SrAlPd2Ga in I-4m2 / PET-OMAD-S (machine-learned potential) / lowest zone-center optical phonon frequency (negative if imaginary): 96.96 cm^-1
triclinic NbSe2IBr in #2 / rVV10 / lowest zone-center optical phonon frequency (negative if imaginary): 52.88 cm^-1
orthorhombic BiLi2Cs in #59 / DFT (PBEsol) / VRH shear modulus G: 9.35 GPa / Young's modulus (Voigt–Reuss–Hill average): 23.26 GPa / highest Γ-point phonon frequency of the simulation cell: 373.2 cm^-1 / ν_VRH: 0.243 / longitudinal wave speed cL in a polycrystal: 2.462 km s⁻¹ / transverse sound velocity vt of the polycrystalline aggregate: 1.434 km s⁻¹
hexagonal Mn2Ge in #194, -1% biaxial strain in the (0001) plane / r2SCAN meta-GGA (remark: without LO-TO splitting) / ω_max(Γ): 290 cm^-1
orthorhombic ZnBaO2 in #63, at 15 GPa / PBEsol+D3 / V/N: 13.5 Å3/atom [expt.: ZnBaO2 (P3121) at ambient pressure: volume = 16.84 Å³/atom (diffraction)]
tetragonal VYO4 in #141, +1.5% uniaxial strain along [001], other dimensions held / r2SCAN meta-GGA / total energy per atom referenced to zero strain: 2.617 meV/atom / tension-positive uniaxial stress: 4.502 GPa
Sc3Zr in Cmmm / DFT (PBEsol) / V/N: 22.9 Å3/atom
triclinic InBr2I in #2, at 2 GPa / HSE06+D3(BJ) / computed band-gap energy: 2.99 eV
rhombohedral Mo2V3 in #166 / DFT (PBEsol) / bulk resistivity × MFP, c direction: 7.985 10⁻¹⁶ Ω m² / ν_VRH: 0.351 / longitudinal wave speed cL in a polycrystal: 6.329 km s⁻¹ / transverse sound velocity vt of the polycrystalline aggregate: 3.030 km s⁻¹ / θD from elastic constants: 422.8 K
La2NiZn in R3m / DFT (PBEsol) / enthalpy of formation: -0.23 eV per atom
La3ZnIn2 in P4/mmm / PBEsol+SOC / computed band-gap energy: 0.00 eV
tetragonal InZn2LiSe4 in #121 / HISS / V/N: 24.1 Å3/atom
tetragonal IrRuSc2 in #123 / HSE06 hybrid DFT / N(E) within ~0.4 eV of EF: 0.355 states/eV per atom
Pd4Mg3In5 in P-43m / DFT-LDA / enthalpy of formation: -0.46 eV per atom
tetragonal NiLaO2 in #123 / SevenNet-0 (machine-learned potential) (remark: without LO-TO splitting) / ω_max(Γ): 427 cm^-1
monoclinic ScYNaKTe4 in #10 / PBEsol+D3(BJ)-ATM / bulk modulus K: 37 GPa
tetragonal Au3CuAg4P4 in #121 / MS-B86bl / computed band-gap energy: 0.00 eV
rhombohedral In6Ni2CuPd3 in #148 / SevenNet-l3i5 (machine-learned potential) / VRH shear modulus G: 11.44 GPa / Young's modulus (Voigt–Reuss–Hill average): 32.90 GPa / elastic stiffness c11: 91.48 GPa / elastic stiffness c12: 89.15 GPa / elastic stiffness c13: 74.73 GPa / elastic stiffness c33: 133.4 GPa
cubic perovskite MgCsCl3 / DFT (PBEsol) / VRH shear modulus G: 21.98 GPa / Young's modulus (Voigt–Reuss–Hill average): 54.69 GPa / elastic stiffness c11: 64.22 GPa / elastic stiffness c12: 21.35 GPa / elastic stiffness c44: 22.35 GPa
MgCdSSe in P3m1 / r2SCAN meta-GGA / cell length a: 4.188 Å / lattice parameter c: 20.39 Å / density: 3.985 g/cm3 / mean distance to the closest neighbouring atom: 2.549 Å / shortest Mg–X distance (X in the first shell): 2.509 Å / d_max from Mg to its first coordination shell: 2.582 Å
monoclinic GaAl2Cr6C3 in #12 / MACE-MPA-0 (machine-learned potential) / bulk modulus K: 195 GPa
tetragonal CuCdOS in #129, -0.75% biaxial strain in the (100) plane / r2SCAN meta-GGA / lowest zone-center optical phonon frequency (negative if imaginary): 24.29 cm^-1
rhombohedral CuLaS2 in #166 / HSE06 hybrid DFT (remark: doubtful: it includes the strain energy of another functional's geometry) / enthalpy of formation: -1.58 eV per atom
trigonal Zn3Cd3S5Se in #156, on the lattice of Mg3Zn3S5Se / DFT (PBEsol) (remark: doubtful) / orientationally averaged electronic relative permittivity εr,∞: 6.432 / n_avg (long-wavelength limit, mean over directions): 2.536
triclinic As4O7 in #2 / MACE-MPA-0+D3(BJ) (machine-learned potential) / lowest zone-center optical phonon frequency (negative if imaginary): 46.55 cm^-1
B2NP in I-42d / AM05 / computed band-gap energy: 2.22 eV
tetragonal AlBa2 in #139 / HSE06 hybrid DFT / bulk modulus K: 14 GPa
tetragonal YSi2TaSe8 in #119 / DFT-LDA (remark: doubtful: it includes the strain energy of another functional's geometry) / enthalpy of formation: -0.62 eV per atom
monoclinic MgSb2F8 in #12 / r2SCAN+D3(BJ) (remark: doubtful) / hole effective mass (harmonic mean over directions): 3.160 m₀
trigonal PdCs2F6 in #164 / DFT (PBEsol) (remark: without LO-TO splitting) / ω_max(Γ): 570 cm^-1
orthorhombic GeSe2 in #43 / HSE06 hybrid DFT / computed band-gap energy: 2.33 eV [expt.: GeSe2 (amorphous): optical gap = 2.18 eV (298 K, Tauc gap)]
monoclinic Bi3Rb2CsTe2SSe3 in #8 / DFT-LDA / computed band-gap energy: 0.93 eV